Cu3VO4 (I-42m) was studied in HSE, where its calculated bandgap energy equals 1.81 eV. When Cu3VO4 (I-42m) is measured, the optical gap is 1.17 eV (roughly, at an unstated temperature, by diffuse reflectance, on a powder).

mitrofanovite Pt3Te4 (spin-orbit: if heavy) was studied in the Boltzmann equation for a metal (r2SCAN, scaled by Ziman's formula, with PBEsol's spin-orbit correction), where its phonon-limited resistivity at 77 K from the Ziman formula (r2SCAN, including any spin-orbit correction) equals 4.56 μΩ cm.

Within r2SCAN+rVV10, Rb2Sn2S3 (I2_13) is found to have an E_f of -0.91 eV per atom.

Within HSE, CuCrTiS4 (P4_122) is found to have a calculated bandgap energy of 0.62 eV.

Within r²SCAN, PdPtBe4B4 (Pmmm) is found to have an average volume per atom of 8.7 A^3/atom.

AgGaTe2 (I-42d) (temperature: 600, bands: hse06, carriers: electrons, doping: 19) was studied in AMSET without the carriers' screening of phonons (r2SCAN's bands fitted to HSE06's, with spin-orbit coupling), where its relative contribution of polar optical phonons to electron scattering in the pure crystal at 600 K equals 90 %, its polar optical phonon scattering rate of electrons in the pure crystal at 600 K equals 24.6 per ps and its AMSET thermopower at n = 10¹⁹ cm⁻³ and T = 600 K equals -126 μV K⁻¹.

rocksalt ZnO was studied in r2SCAN, Reuss's bound at 300 K, where its bulk modulus in the Reuss approximation at T = 300 K from the r2SCAN meta-GGA equals 181.6 GPa. Experimentally, it has a bulk modulus of 194 GPa (powder, 300 K, high-pressure X-ray diffraction).

HfTiRu2 (Fm-3m) was studied in r²SCAN, where its bulk modulus B0 equals 217 GPa.

Within r2SCAN+U with the gap of HSE06, with independent particles, Ruddlesden–Popper Sr3V2O7 is found to have a 365 nm k value of the film of 0.00 and a real part of the film's complex refractive index at 365 nm of 2.45.

LiNbO3-type ZnTiO3 (R3c) was studied in r2SCAN+U, where its E_f equals -2.64 eV per atom. Experiment gives ZnTiO3 (R-3) a formation enthalpy of -309.1 kcal/mol (298 K).

Be3TeS2 (Cmc2_1) was studied in DD-RSH-CAM with spin-orbit coupling, where its calculated bandgap difference (lowest direct − fundamental, DD-RSH-CAM) equals 0.00 eV.

La2SnO5 (Pnma) was studied in r²SCAN, where its bulk modulus B0 equals 124 GPa.

Within DD-r2SCANH, ScSiO2N (C2/m) is found to have a calculated bandgap energy of 4.59 eV.

CaGeO3 perovskite (Pnma) (carriers: electrons) was studied in PBEsol, with HSE06's band energies, where its mobility of electrons along the most favourable axis, calculated with full matrix elements equals 160 cm2/V·s, its electron weighted mobility μw (mobility × DOS mass^(3/2)) equals 44 cm2/V·s, its electron momentum relaxation time equals 37 fs, its magnitude of the Seebeck coefficient at an electron concentration of 10¹⁸ cm⁻³ in that model equals 340 μV K⁻¹, its percentage of n-type resistivity due to acoustic-phonon scattering, rounded to the nearest 5% equals 5 % and its n-type density-of-states effective mass from HSE06 bands equals 0.45 m_e.

MnP-type RhGe was studied in r²SCAN, where its average volume per atom equals 15.1 A^3/atom. When RhGe (Pnma) is measured, the volume is 15.01 Å³/atom (diffraction).

Within PBE0, OF2 (Aea2) is found to have a net magnetization of 0.00 μB per atom.

ScAlO3 (P6_3cm) was studied in HSE, where its E_f equals -3.43 eV per atom.

Bi2MgB4O10 (P2_1/c) was studied in HSE, where its E_f equals -2.17 eV per atom.

Within r²SCAN, Cs2Rh2AlAs2Te2 (P-4m2) is found to have a G of 23 GPa and an elastic modulus of 58 GPa.

rocksalt GeS (Fm-3m) was studied in HSE, where its average volume per atom equals 19.7 A^3/atom. When GeS (Pnma) is measured, the volume is 20.54 Å³/atom (diffraction).

Within phonons at Γ and the response to a field (r2SCAN), marcasite-type OsAs2 (temperature: 300, bands: hse06, carriers: electrons, doping: 19) is found to have a static dielectric constant used in AMSET of 29.6 and an effective polar optical phonon energy ħω_po of 32 meV.

CdSnSb2 (I-42d) was studied in r2SCAN+rVV10, where its ρ equals 5.73 g/cm3, its cohesive energy per atom equals 2.65 eV per atom and its DOS at the Fermi level equals 0.001 per eV per atom.

Within HSE06+D3, AgBeAuGeTe4 (I-4) is found to have an average volume per atom of 26.8 A^3/atom.

DyNiSn (Pnma) was studied in r²SCAN, where its G equals 46 GPa and its elastic modulus equals 119 GPa.